| formula | symmetry | system | experiment | method | remark | result |
|---|---|---|---|---|---|---|
| MoSSe | P-6m2, No. 187 | - | - | SevenNet-0+D3(BJ) (machine-learned potential) | - | lowest Γ-point phonon frequency excluding acoustic modes (imaginary reported as negative) 20.18 1/cm |
| SnHfO4 | P-421m, No. 113 | - | - | GW (G0W0 from PBE) | - | calculated band gap Eg 3.8 eV |
| ordered SnS1.5Se0.5 | Cm, No. 8 | biaxial ε∥ = -0.75%, (100) plane | - | PBE+D3(BJ) | - | longest Se bond length in the first coordination shell 2.689 Å; lattice strain Δd/d0 of the (100) planes 0.703 % |
| YPb2Ge2 | P-3m1, No. 164 | - | - | r2SCAN | doubtful: it includes the strain energy of another functional's geometry | formation energy -0.3 eV per atom |
| Sc2Ni2SnS | R3m, No. 160 | biaxial ε∥ = -2%, (0001) plane | - | PET-OMat-S (machine-learned potential) | - | E_strain 8.670 meV/atom; average in-plane stress (tensile positive) -4.069 GPa |
| Sr2TiPbO6 | P4/mmm, No. 123 | - | - | MACE-MPA-0 (machine-learned potential) | - | bulk modulus B0 136 GPa |
| TiTaGe2 | Pmm2 | - | - | PBEsol | - | atomic volume 16 Å3/atom |
| Na2Sr2CS | P-6 | +3% uniaxial strain along [0001] | - | PBEsol | - | mean lateral strain ε_lat -0.740 % |
| HfSSe | - | 2D form | - | HSE06 | doubtful | ionization potential (IP) 6.1 eV |
| KH3F4 | R-3c, No. 167 | uniaxially strained by +1.5% along [1-100] | - | PET-MAD-S 1.6 (machine-learned potential) | doubtful: it relaxed to a cell whose proportions differ from the given one's by over 8% | E_strain 0.308 meV/atom; tension-positive uniaxial stress 0.585 GPa |
| cobaltous iodide | - | 2D form, at the lattice parameters of FeI2 | - | PBE | - | net magnetic moment μ 0.9 μ_B/atom |
| Ca2FeCoO6 | Fm-3m, No. 225 | - | - | LDA | - | crystallographic density Dx 4.889 g/cc; average distance from each atom to its closest neighbor 1.986 Å; cell parameter a 7.339 Å; average nearest-neighbor distance at the 12-coordinate Ca site 2.595 Å |
| ordered Mg0.5Zn0.5O | Cm, No. 8 | - | Mg0.5Zn0.5O (alloy, P63mc): band gap 4.5 eV (film) | HSE06@PBE | - | calculated minimum direct energy gap 3.706 eV |
| Ni3CuAl4 | R-3m | +2% biaxial strain in the (0001) plane | - | rVV10 | - | atomic volume 13 Å3/atom |
| ordered Hf1.5Ti1.5N2 | R32, No. 155 | pressurized to 16 GPa | - | r2SCAN | - | average DOS within approximately ±0.2 eV of the Fermi level 0.367 states/eV per atom |
| Ge5C3 | P3m1 | - | - | PBE+SOC | - | average DOS within approximately ±0.2 eV of the Fermi level 0.265 states/eV per atom |
| moly disulfide | - | 2D form, uniaxial strain εxx = -2%, x ∥ shortest lattice vector | - | HSE06 | - | calculated band gap Eg 2.3 eV |
| NbV3O8 | C2/m | - | - | PBEsol | - | cell parameter a 9.211 Å; b 5.763 Å; length of lattice vector c 4.616 Å; crystallographic density Dx 5.065 g/cc; average distance from each atom to its closest neighbor 1.937 Å; cell angle beta (conventional cell) 90.25 deg |
| Ba3ZrTi2O9 | Pmm2, No. 25 | pressurized to 8 GPa | - | RPBE | doubtful | mh* (harmonic average over directions) 1.296 m_0 |
| ordered Al0.75In0.25P | Amm2, No. 38 | uniaxially strained by +2.25% along [100] | - | PBE | - | static dielectric constant 11 |
| MgZnAsF | P3m1 | at 6 GPa | - | PBEsol | - | calculated band gap Eg 0.5 eV |
| KBiO2 | R-3m, No. 166 | at the lattice parameters of RbBiO2 | - | HSE06+D3(BJ)-ATM | - | calculated band gap Eg 1.8 eV |
| Sn6S5Se | P2/m, No. 10 | - | - | r2SCAN | - | average nearest-neighbor distance at the 6-coordinate Sn site 2.923 Å |
| bcc elemental lithium | - | initial structure: I-43d | bulk modulus 12 GPa (bcc) | PET-OMat-S (machine-learned potential) | - | bulk modulus B0 13 GPa |